First-principles data

crystal, space group, case, functional, remark, calculated Eg [eV], lab value
P4S9, P21/c, +1% uniaxial strain along [100], DFT (LDA), -, 2.36, -
HgN₆, "P2₁/c, #14", under biaxial strain of +1.5% in the (100) plane, TPSSh, -, 3.29, -
ordered InP₀.₅As₀.₅, "P3̄m1, #164", "P3̄m1 configuration, 12% heteroatomic pairs", hybrid DFT (HSE06), -, 0.00, -
Cs₄Au₂PBi, "Amm2, #38", with the lattice vectors of Cs₄Ag₂PBi, DD-RSH-CAM, -, 1.70, -
chalcopyrite AISe, -, under biaxial strain of -0.5% in the (110) plane, DFT (LDA), -, 0.00, "unstrained AgInSe2 (I-42d): band gap = 1.2 eV (powder, optical band gap)"
CaLa2SiO6, R-3, -, hybrid DFT (HSE06), -, 6.17, -
C10H4As2S2, P21/c, -, TASK, -, 1.79, -
In3AlNSb3, P3m1, on the lattice of In3AlNAs3, hybrid DFT (HSE06), -, 0.00, -
TaRe₂S₃Se₃, "Cm, #8", -, N12, -, 0.00, -
Co₄Pd₃, "C2/m, #12", spin-paired calculation, DFT (PBEsol), -, 0.00, -
UFe4C4, I4/m, -, hybrid DFT (HSE06), -, 0.00, -
GeSeS, "P2/m, #10", -, TASK, doubtful: the gap is so narrow that the bands may be crossed or inverted, 0.11, -
Bi₄Te₄SeS, "P2/m, #10", -, rev-vdW-DF2, -, 0.15, -
In₃Al₂As₂Sb₃, "R3m, #160", with the lattice vectors of In₃Al₂P₂Sb₃, rMS-RPBEl, -, 0.00, -
SbNiO3, Pnma, -, hybrid DFT (HSE06), not the ground state, 0.00, -
YLu₂TaO₇, "Cmcm, #63", under biaxial strain of +1.5% in the (001) plane, hybrid DFT (HSE06), -, 5.01, -